Simulation summary

Formula & Space group & Case & Theory & Remark & Result & expt. \\
\hline
rhombohedral Ag2HfI6 & R-3 & - & vdW-DF & - & volume per atom 40 Å³ per atom & - \\
tetragonal MgRh2NiC & P4/mmm & -2.4% biaxial strain parallel to (110), zero out-of-plane strain & DFT-HSE06 & - & frequency of the lowest Γ-point optical mode (negative values denote imaginary frequencies) 119.8 1/cm & - \\
tetragonal CoCuAl & I4mm & under uniaxial strain of -3.6% in the [110] direction, other dimensions fixed & DFT-r2SCAN & - & average nearest-neighbor distance 2.375 Å; minimum distance from Cu to its nearest neighbors 2.426 Å; largest Cu–ligand distance in the first coordination shell 2.842 Å & - \\
hexagonal Y3NiAl3Ge2 & P-62m & - & AM05 & - & E_form -0.8 eV/atom & - \\
orthorhombic ordered Hf0.5Zr0.5VSn & Cmcm & - & SevenNet-0 (machine-learned potential) & doubtful: it relaxed to a cell whose proportions differ from the given one's by over 8% & bulk modulus 86 GPa & - \\
tetragonal NbVO5 & P4/nmm & 9 GPa & B1WC & - & calculated VBM–CBM gap 3.1 eV & - \\
orthorhombic Cd3SSe2 & Cmc21 & in the unit cell of Hg3SSe2 & DFT-HSE06 & - & calculated VBM–CBM gap 1.8 eV & - \\
trigonal ordered AlAs0.25Sb0.75 & P3m1 & - & DFT-PBEsol & - & Debye temperature derived from elastic moduli 294.1 K & - \\
hexagonal ZnAl2B6 & P6/mmm & - & PET-OMat-S (machine-learned potential) & without LO-TO splitting & highest phonon wavenumber at q = 0 (without LO–TO splitting) 919 1/cm & - \\
tetragonal CsAgCl2 & - & - & DFT (LDA) & - & volume per atom 28 Å³ per atom & CsAgCl2 (Cmcm): volume 29.84 Å³/atom (diffraction) \\
CdO & I4/m & - & vdW-DF2 & - & volume per atom 21 Å³ per atom & CdO (Fm-3m): volume 12.94 Å³/atom (diffraction) \\
trigonal SnGe2 & P-3m1 & - & HSE12 & - & calculated VBM–CBM gap 0.0 eV & - \\
tetragonal CaAgZnSi2 & I-4m2 & +3% biaxial strain parallel to (001), zero out-of-plane strain & PBEsol+SOC & - & DOS within ~0.2 eV of E_F 0.227 states/eV per atom & - \\
orthorhombic CsPtH2 & Cmcm & - & r2SCAN+D3(BJ) & doubtful: the k-mesh, or the interpolation on it, may be too coarse & DOS within ~0.2 eV of E_F 0.077 states/eV per atom & - \\
hexagonal SnAs & P63/mmc & - & DFT-r2SCAN & - & density ρ 5.611 g/cm3; average nearest-neighbor distance 2.781 Å; cell parameter a 4.817 Å; lattice parameter c 5.703 Å; average distance from the Sn site to its 4 nearest neighbors 2.799 Å & - \\
rhombohedral CdSiF6 & R-3 & - & r2SCAN+D3(BJ)-ATM & - & E_form -3.1 eV/atom & - \\
BaTiN2 & I-42d & - & RS-DDH & - & calculated smallest direct gap 2.869 eV & - \\
paramontroseite VO2 & - & -2.4% equibiaxial strain in (010) & optB86b-vdW+SOC & - & net spin moment 0.3 μ_B/atom & - \\
Cd2Zn2SSe3 & R3m & - & DFT-r2SCAN & - & volume per atom 25 Å³ per atom & - \\
cubic ordered MgTe0.75Se0.25 & Pm-3m & - & DFT (LDA) & doubtful: it includes the strain energy of another functional's geometry & mixing enthalpy with respect to Fm-3m MgSe and Fm-3m MgTe 38.15 meV atom⁻¹ & - \\
orthorhombic CaSeO4 & Pmn21 & - & DFT (LDA) & doubtful: it includes the strain energy of another functional's geometry & E_form -2.0 eV/atom & CaSeO4 (phase not stated): formation enthalpy -265.25 kcal/mol (298 K) \\
monoclinic TiTa2W3 & P2/m & - & DFT-r2SCAN & - & E_form 0.0 eV/atom & - \\
Be2SSe & I-42d & -0.8% uniaxial strain along [100] & RS-DDH & - & calculated smallest direct gap 3.961 eV & - \\
orthorhombic ordered Ba0.5Sr1.5CoPdN & Fmmm & +1% equibiaxial strain in (010) & DFT-r2SCAN & - & frequency of the lowest Γ-point optical mode (negative values denote imaginary frequencies) -32.89 1/cm & - \\